Formula, Symmetry, System, experiment, Functional, Remark, Result
ordered Mg0.5Zn0.5Se, Cmmm, -, -, SevenNet-l3i5 (machine-learned potential), without LO-TO splitting, ω_max(Γ) 286 cm^-1
TiGe, P-3m1, -, -, GGA-PBEsol, -, E_f 0.12 eV/atom
SrNi5, P6/mmm, same cell size and shape as LaNi5, -, GGA-PBEsol, -, magnetization M 0.36 Bohr magnetons per atom
Hf2Rh, I4/mcm, -, -, optB88-vdW, without LO-TO splitting, ω_max(Γ) 218 cm^-1
W2S3Se, Cm, -2% biaxial strain in the (100) plane, -, PET-OMAD-S+D3(BJ) (machine-learned potential), -, average volume per atom 16.5 Å^3/atom
Co2Ni6Si3Ge, P3m1, pressurized to 5 GPa, -, GFN1-xTB (tight binding), -, average volume per atom 11.3 Å^3/atom
cubic perovskite magnesium titanium trioxide, -, -, "MgTiO3 (R-3): bulk modulus 161 GPa (single crystal, high-pressure single-crystal X-ray diffraction)", MACE-MPA-0 (machine-learned potential), -, bulk modulus K 172 GPa
ordered Mg0.2Zn0.8O, R3m, biaxially strained by -0.75% in the (0001) plane, -, LDA, -, average volume per atom 11.5 Å^3/atom
ordered Sc0.5In0.5N, Pmn2_1, +1.6% strain applied along the [001] axis, -, GGA-PBEsol, without LO-TO splitting, ω_max(Γ) 619 cm^-1
Ti3Ta3Ru4Cu2, P-3m1, -1.2% biaxial strain in the (0001) plane, -, r²SCAN, "doubtful: the average over energy may be far from the value at the Fermi level itself, and can even change the other way", DOS near EF (about ±0.4 eV) 0.498 states/eV per atom
hcp copper, P6_3/mmc, pressurized to 4.5 GPa, "Cu (fcc, Fm-3m) at ambient pressure: density 8.9 g/cm³", r²SCAN, -, a-axis lattice constant 2.512 Å; c-axis length 4.098 Å; calculated density 9.425 g/cm^3; mean nearest-neighbour (NN) spacing 2.510 Å; mean distance between the copper site and the 12 closest atoms 2.511 Å
Sc6CoTe2, P-62m, "under uniaxial strain of -1.5% in the [0001] direction, other dimensions fixed", -, LDA, -, DOS near EF (about ±0.2 eV) 1.246 states/eV per atom
Mg2HgZnO4, P4mm, -, -, AM05, doubtful, DOS near EF (about ±0.2 eV) 0.047 states/eV per atom
ErAuSn, F-43m, -, volume 24.02 Å³/atom (diffraction), CHGNet 0.3.0 (machine-learned potential), -, average volume per atom 25.1 Å^3/atom
CaCdGeP2, P6_3mc, "under uniaxial strain of +2% in the [11-20] direction, other dimensions fixed", -, GGA-PBEsol, -, mean nearest-neighbour (NN) spacing 2.578 Å; minimum distance from Cd to its nearest neighbors 2.518 Å; first-shell Cd bond distance (max.) 2.668 Å
HfSnTe2Se2, C2, -1.5% strain applied along the [100] axis, -, HSE06, -, theoretical band gap 0.95 eV
Nb5N6, P6_3/mcm, -, -, r²SCAN, -, DOS near EF (about ±0.4 eV) 0.312 states/eV per atom
Mn3PtTe4, C2/m, "AFM, alternating (010) planes", -, GGA-PBEsol, -, calculated density 8.781 g/cm^3; mean nearest-neighbour (NN) spacing 2.741 Å
Al3P2Sb, P3m1, -, -, LDA, -, bulk modulus K 74 GPa
Sr2BiTaO6, Pmm2, at 4 GPa, -, vdW-DF2, -, average electron effective mass 1.70 m_0
HfTiVTe6, P3m1, same cell size and shape as HfZrVTe6, -, optB88-vdW, -, magnetization M 0.14 Bohr magnetons per atom
quartz (silicon(IV) oxide), P3_221, biaxially strained by -1.2% in the (0001) plane, unstrained SiO2 (P3121): volume 12.56 Å³/atom (diffraction), PET-MAD-S 1.6 (machine-learned potential), -, average volume per atom 12.4 Å^3/atom
Cu2OSe, R-3m, -, -, revPBE, without LO-TO splitting, ω_max(Γ) 278 cm^-1
TaW, R-3m, -, -, RPBE, -, DOS near EF (about ±0.2 eV) 1.076 states/eV per atom; average electron speed at the Fermi level 5.088 10⁵ m/s
ScBiAl2O6, P4/mmm, -, -, MACE-MPA-0 (machine-learned potential), -, c44 108.4 GPa
InBP2, R3m, -, -, r²SCAN, -, theoretical band gap 0.20 eV
ordered Ga1.5Al0.5O3, Cm, +0.75% strain applied along the [001] axis, -, GFN1-xTB (tight binding), -, average volume per atom 11.1 Å^3/atom
CoNiB2, Amm2, biaxially strained by -3% in the (001) plane, -, GGA-PBEsol, -, a-axis lattice constant 2.884 Å; b 2.788 Å; c-axis length 7.404 Å; calculated density 7.768 g/cm^3; mean nearest-neighbour (NN) spacing 1.933 Å; minimum distance from B to its nearest neighbors 1.789 Å
Bi2Te2Se, -, "sheet, +2% biaxial strain in its plane", -, PBE+D3(BJ), -, hole effective mass (harmonic mean over directions) 0.582 m_0
L10 AuCu, -, biaxially strained by +1% in the (001) plane, -, rev-vdW-DF2, -, wavenumber of the lowest-lying optical phonon at the Brillouin zone centre (negative if imaginary) 149.4 cm^-1
rock-salt zirconium(IV) carbide, Fm-3m, -, "volume 12.98 Å³/atom (298 K, diffraction)", GGA-PBE, -, average volume per atom 13.0 Å^3/atom
rubidium tellurite, C2/m, "+2% equibiaxial strain in (010), other strain components zero", -, GGA-PBEsol, -, mean nearest-neighbour (NN) spacing 2.213 Å; minimum distance from O to its nearest neighbors 1.872 Å; first-shell O bond distance (max.) 1.875 Å